DFT results

Calculations on Si substituting for Ga in GaAl2P3 (space group P3m1) (1 in 4) with GGA-PBEsol yield a length of lattice vector a of 3.861 angstrom, a c lattice constant of 9.355 angstrom, an average distance from the impurity site to the 4 nearest atoms of 2.289 angstrom and a change in average atomic volume of -1.063 %.

Calculations on the point defect C_P in Ga4PAs2Sb (space group P3m1, No. 156) (1/4 substitution) with GGA-PBEsol yield a length of lattice vector a of 3.968 angstrom, a c lattice constant of 13.29 angstrom, an average distance from the impurity site to the 4 nearest atoms of 2.072 angstrom and a change in average atomic volume of -3.471 %.

Calculations on Au substituting for Cu in Mg2Cu3Ag (space group R-3m) (16.7% Au) with DFT-LDA yield a length of lattice vector a of 5.008 angstrom, a c lattice constant of 12.82 angstrom, an average distance from the impurity site to the 6 nearest atoms of 2.583 angstrom and a change in average atomic volume of 4.176 %.

Calculations on Y substituting for La in hexagonal La2O3 (space group P-3m1) (1 in 12) with r²SCAN yield a length of lattice vector a of 3.910 angstrom, a c lattice constant of 6.095 angstrom, an average distance from the impurity site to the 7 nearest atoms of 2.428 angstrom and a change in average atomic volume of -1.468 %.

Calculations on alpha-Ge3N4 with r²SCAN yield a length of lattice vector a of 8.223 angstrom and a c lattice constant of 5.946 angstrom. Experiment gives it a = 8.196, c = 5.93 Å (α).

With GGA-PBEsol, we obtain for NaTl-type LiCd a length of lattice vector a of 6.598 angstrom. Experiment gives it a = 6.687 Å (B32 (NaTl type)).

Calculations on Mg2GeSiN4 (space group Pc, No. 7) with DFT-LDA yield a length of lattice vector a of 5.049 angstrom, a length of lattice vector b of 5.351 angstrom and a c lattice constant of 8.212 angstrom.

With GGA-PBEsol, we obtain for IrRu (space group R-3m, No. 166) a length of lattice vector a of 2.681 angstrom and a c lattice constant of 13.21 angstrom.

Calculations on HfZrO4 (space group P2_1, No. 4) with GGA-PBE yield a length of lattice vector a of 5.163 angstrom, a length of lattice vector b of 5.217 angstrom, a c lattice constant of 5.353 angstrom, a calculated density of 7.796 g cm⁻³, a mean NN distance of 2.086 angstrom and a lattice parameter β (conventional cell) of 99.60 °.

With PBE+D3(BJ), we obtain for InGa3Te2Se2 (space group P3m1, No. 156) a length of lattice vector a of 3.996 angstrom and a c lattice constant of 16.25 angstrom.

With GGA-PBEsol, we obtain for ZrVC2 (space group P4/mmm) a length of lattice vector a of 3.146 angstrom, a c lattice constant of 4.379 angstrom, a calculated density of 6.368 g cm⁻³, a mean NN distance of 2.190 angstrom and a smallest interatomic separation of 2.190 angstrom.

With GGA-PBEsol, we obtain for ZrTiO4 (space group Pmc2_1, No. 26) a length of lattice vector a of 3.853 angstrom, a length of lattice vector b of 9.356 angstrom and a c lattice constant of 6.126 angstrom.

With r²SCAN, we obtain for hexagonal WSi2 (space group P6_222, No. 180) a length of lattice vector a of 4.581 angstrom and a c lattice constant of 6.613 angstrom. In experiments on WSi2 (P6222), a = 4.614, c = 6.414 Å (CrSi2 type, hexagonal, 300 K).

Calculations on Se substituting for Sb (site 2 of 2) in In5Sb4Bi (space group Imm2) (25% Se) with GGA-PBEsol yield a length of lattice vector a of 4.712 angstrom, a length of lattice vector b of 23.09 angstrom, a c lattice constant of 6.447 angstrom, an average distance from the impurity site to the 4 nearest atoms of 2.762 angstrom and a change in average atomic volume of -0.690 %.

Calculations on IrRhZnGe (space group F-43m, No. 216) with GGA-PBE yield a length of lattice vector a of 6.084 angstrom, a calculated density of 12.78 g cm⁻³, a mean NN distance of 2.634 angstrom and a smallest interatomic separation of 2.634 angstrom.

With GGA-PBE, we obtain for the point defect Hf_Ta (site 2 of 3) in Ta3Nb3As2P4 (space group Cm, No. 8) (11.1% Hf-doped) a length of lattice vector a of 12.07 angstrom, a length of lattice vector b of 3.375 angstrom, a c lattice constant of 10.20 angstrom, an average distance from the impurity site to the 6 nearest atoms of 2.605 angstrom and a change in average atomic volume of 0.683 %.

With GGA-PBE, we obtain for the point defect Mn_Fe in PdFe (space group R-3m, No. 166) (12.5% Mn-doped) a length of lattice vector a of 2.734 angstrom, a c lattice constant of 13.04 angstrom, an average distance from the impurity site to the 12 nearest atoms of 2.716 angstrom and a change in average atomic volume of 1.024 %.

Calculations on HfRhGe (space group P-62m, No. 189) with r²SCAN yield a length of lattice vector a of 6.569 angstrom, a c lattice constant of 3.914 angstrom, a calculated density of 12.06 g cm⁻³, a mean NN distance of 2.603 angstrom and an average nearest-neighbor distance around Ge (CN = 9) of 2.666 angstrom. Experiment gives it a = 6.591, c = 3.882 Å (X-ray powder diffraction).

Calculations on B substituting for C (site 2 of 2) in Nb6AlSiC4 (space group P-6m2) (1 in 16) with GGA-PBEsol yield a length of lattice vector a of 3.112 angstrom, a c lattice constant of 18.61 angstrom, an average distance from the impurity site to the 6 nearest atoms of 2.234 angstrom and a change in average atomic volume of 0.330 %.

Calculations on Co2GaAs (space group P2_1, No. 4) with GGA-PBE yield a length of lattice vector a of 4.638 angstrom, a length of lattice vector b of 4.623 angstrom, a c lattice constant of 4.711 angstrom, a calculated density of 8.642 g cm⁻³, a mean NN distance of 2.345 angstrom and a lattice parameter β (conventional cell) of 92.86 °.

With r²SCAN, we obtain for the point defect F_N (site 3 of 3) in Ti3CN2 (space group P-1, No. 2) (1/12 substitution) a length of lattice vector a of 4.281 angstrom, a length of lattice vector b of 5.244 angstrom, a c lattice constant of 6.049 angstrom, an average distance from the impurity site to the 6 nearest atoms of 2.319 angstrom and a change in average atomic volume of 1.270 %.

With GGA-PBE, we obtain for N substituting for S in GeSnSTe (space group R3m) (1 in 7) a length of lattice vector a of 4.119 angstrom, a c lattice constant of 21.68 angstrom, an average distance from the impurity site to the 6 nearest atoms of 2.803 angstrom and a change in average atomic volume of -3.594 %.

Calculations on Cu2ZnSnSe4 (space group I-42m, No. 121) with GGA-PBE yield a length of lattice vector a of 5.769 angstrom and a c lattice constant of 11.54 angstrom. In experiments on Cu2ZnSnSe4 (I-42m), a = 5.688, c = 11.401 Å (powder XRD).

Calculations on HfZrN2 (space group C2/m) with GGA-PBE yield a length of lattice vector a of 10.71 angstrom, a length of lattice vector b of 3.232 angstrom, a c lattice constant of 5.607 angstrom, a calculated density of 10.35 g cm⁻³, a mean NN distance of 2.271 angstrom and a lattice parameter β (conventional cell) of 100.1 °.